Crystal, Space group, System, Theory, Remark, Computed E_g (direct) [eV], measured
MgSnS2, -, "sheet, +1% uniaxial strain along a shortest lattice vector", HSE06@PBE, -, 2.467, -
Al3Ga2InN6, "Cm, #8", -, GLLB-SC, -, 3.432, -
wurtzite AlN, "P63mc, #186", -, DFT (LDA), -, 4.494, "band gap 6.2 eV (wurtzite, 298 K)"
ZrS2, "P-3m1, #164", -, DFT (LDA), -, 1.298, -
In2PAs, "P-4m2, #115", -, GW (G₀W₀@PBE), -, 0.597, -
SnSi3O8, "Immm, #71", -, DFT (PBE), -, 3.286, -
CaCl2, Fm-3m, -, HSE06@PBE, -, 6.413, "CaCl2 (Pnnm): band gap 10.5 eV (single crystal, XPS and quantum yield)"
1T-SnSe2, P-3m1, -2% uniaxial strain along [1-100], PBE+D3, -, 1.144, "unstrained SnSe2 (CdI2 type (C6), P-3m1): smallest direct gap 1.62 eV (direct transition, optical absorption)"
HfMg2SiO6, "R3, #146", -, GW (G₀W₀@PBE), -, 6.945, -
Al2ScN3, "P3m1, #156", -, LAK, -, 3.598, -
GaInAs2, "P3m1, #156", "(11-20) biaxial strain, ε_∥ = +1.5%, ε_⊥ = 0", mBJ, -, 0.388, "unstrained Ga0.5In0.5As (alloy, F-43m): band gap 0.81 eV"
Al2ScLaO6, "R32, #155", -, hybrid DFT (HSE06), -, 5.702, -
Bi3Sr2K5, "I4/mmm, #139", -, PBE+D3, doubtful: the gap is so narrow that the bands may be crossed or inverted, 0.070, -
Ta2O5, "Cmmm, #65", "(100) biaxial strain, ε_∥ = +2%, ε_⊥ = 0", HSE06@PBE, -, 4.423, "unstrained Ta2O5 (Amm2): band gap 4.0 eV (powder, diffuse reflectance)"
AgLaO2, "P63/mmc, #194", at a pressure of 10 GPa, GW (G₀W₀@PBE), -, 4.367, -
10H-SiC, "P3m1, #156", -, HSE06@PBE, -, 4.181, "SiC (cubic, F-43m): smallest direct gap 6.0 eV (300 K)"